DFT results

shandite-type SnInCo₃S₂, neutral Co on the In site, pure-element reservoirs, 28-atom supercell | PET-OMat-S (machine-learned potential) | formation energy 2.49 eV
shandite-type Tl₂Ni₃S₂ | DFT-PBE | density of states within about 0.4 eV of the Fermi level 0.574 states/eV per atom
BiGaZnNi(112̄0) (P3m1), t_film = 8.1 Å | RPBE (remark: doubtful: it includes the strain energy of another functional's geometry) | surface energy 0.46 J/m²
LiBiBa6N2 (P-6m2) | SevenNet-0 (machine-learned potential) | volume 38.0 Å³ per atom
Sc₂BC₂(110) (I4/mmm), t_film = 9.4 Å | DFT-PBE | surface energy 1.16 J/m²
AlScY₂O₆, film, in (112̄0) orientation,, roughly 8 angstroms thick | WC | ionization energy 6.08 eV
Al₄CuTi (Amm2) | DFT-PBE | volume 15.2 Å³ per atom
3R-NbSe₂ (R3m), 2D form, thickness 1 layer | DFT (LDA) | calculated band gap 0.00 eV; vs observed: bulk NbSe2 (2H, P63/mmc): band gap 0 eV (a metal, no gap)
CuCoV(100) (I4mm), t_film = 4.5 Å | DFT-PBE | density of states within about 0.2 eV of the Fermi level 1.182 states/eV per atom | spin polarisation near the Fermi level -17.35 % | largest spin moment on one atom 1.203 μB
4H-ZnS (P63mc), (11-20) surface, 9.5 Å film | DFT (LDA) (remark: doubtful: it includes the strain energy of another functional's geometry) | surface energy 0.63 J/m²
ZrO2, (100) film, about 8 Å thick, with Se for the outermost O | DFT (LDA) | ionization energy 6.62 eV
ε-Ti2N (P42/mnm), (001) surface, 7.5 Å film | DFT-PBEsol | density of states within about 0.2 eV of the Fermi level 0.931 states/eV per atom
SnHfTe₂S₂ (P2/m) | r²SCAN+D3(BJ) | mean distance from S to its 3 nearest neighbours 2.591 Å | mean distance from Te to its 3 nearest neighbours 2.905 Å
Na2Mn2CS (P4mm), neutral C-on-S antisite, 24-atom cell | DFT-PBE | density of states within about 0.4 eV of the Fermi level 0.527 states/eV per atom | spin polarisation near the Fermi level -24.22 % | net spin moment of the cell 11.24 μB | largest spin moment on one atom 1.845 μB
NbTi₂ZrHfN₅ (Imm2) | revTPSS | density of states within about 0.4 eV of the Fermi level 0.407 states/eV per atom
MnCdTe₂ (Cm), neutral Te self-interstitial, 32-atom supercell | DFT-PBEsol | largest shift of a host atom 0.538 Å
InAl₃N₄ (Pmmm) | MACE-MPA-0+D3(BJ) (machine-learned potential) | volume 9.5 Å³ per atom
MoSeTe (P-3m1), Sb substituting for Se, 1 in 8 | rev-vdW-DF2 | substitution energy 1.62 eV
Hf₄CN₃ (Pm3̄m), O on the N site, on 1 of 12 sublattice sites | DFT-PBE | substitution energy -1.18 eV
RbKTiCl6 (F-43m) | DFT (LDA) | highest zone-centre vibration of the computed cell 342.0 cm⁻¹
Li2MgTl (Fm-3m), (110) surface, 4.7 Å film | DFT-PBE | density of states within about 0.2 eV of the Fermi level 0.486 states/eV per atom
In₂CuAu₃ (P4mm) | DFT-PBEsol | density of states within about 0.4 eV of the Fermi level 0.304 states/eV per atom
SbBr₃ (C2/m), 2D form, 2L | SCAN | calculated smallest direct gap 2.608 eV
GeSi2N4 (Imma), O substituting for N (next to 1 Ge and 3 Si), 1 in 16 | DFT-PBEsol | calculated widest gap near the Fermi level 1.747 eV | calculated gap between filled and empty levels 0.000 eV
alpha-Fe(111), t_film = 8.9 Å | DFT (LDA) | work function 4.39 eV; vs observed: work function 4.81 eV ((111) face)
Co₂Fe₃(010) (Fmmm), t_film = 7.9 Å | DFT-r2SCAN | density of states within about 0.2 eV of the Fermi level 0.659 states/eV per atom | spin polarisation near the Fermi level -62.13 % | largest spin moment on one atom 2.907 μB
IrRh₂Co (Pmm2) | DFT-PBE | volume 13.6 Å³ per atom
LiNbO3-type TaLiO₃, neutral O self-interstitial, 40-atom supercell | optB88-vdW | calculated widest gap near the Fermi level 3.070 eV | calculated gap between filled and empty levels 3.070 eV; vs observed: undoped TaLiO3 (R3c): band gap 4.7 eV
NbS₂ (R3̄m), 2D form, 2L | LDA+SOC | density of states within about 0.2 eV of the Fermi level 0.582 states/eV per atom
Si₂CGe (Cm) | DFT-PBE | volume 15.3 Å³ per atom
AlInO₃ (Cm) | DFT-PBEsol | electron effective mass 0.26 electron masses
SrBa₃Si₈ (R32), Zn on the Si site (site 2 of 2), on 1 of 16 sublattice sites | PET-OMAD-S (machine-learned potential) | substitution energy 0.10 eV